CoNi (space group Fd-3m), (001) surface, 6.9 Å film | CHGNet 0.3.0 (machine-learned potential) | specific surface energy 1.77 J m-2
Mg2 O3 Zn1(101̄0) surface (space group P3̄m1), 10.4 Å film | GGA-PBEsol | specific surface energy 2.69 J m-2
Ge1 Pd5 Pt1 Si2 (space group P1), neutral point defect Ge_Pd (site 5 of 5), 27-atom cell | GGA-PBEsol | mean density of states in a window of roughly ±0.4 eV centred on EF 0.243 states/eV per atom
Co1 Fe3 (space group Cmmm) | GGA-PBEsol | net magnetic moment μ 2.31 μ_B/atom [experiment: Fe0.75Co0.25 (alloy, Im-3m): saturation moment per atom 2.45 μB (magnetization)]
Nb2CN (space group P-3m1), neutral B interstitial, 48-atom cell | GGA-PBEsol | largest host-atom relaxation distance 0.399 Å
Cd5 Se4 Te1 (space group I4̄m2), point defect Bi_Se (site 2 of 2), 25% Bi | GGA-PBE | unit cell dimension a 4.400 Å | c-axis lattice parameter 33.76 Å | average distance from the dopant site to its 4 nearest neighbors 2.964 Å | volume change per atom 5.312 %
O8 V1 Zr3(001) surface (space group Immm), 6.8 Å film | GGA-PBE | specific surface energy 0.43 J m-2
CaLa (space group Pm-3m) | GGA-PBE | average volume per atom 39.1 Å³ per atom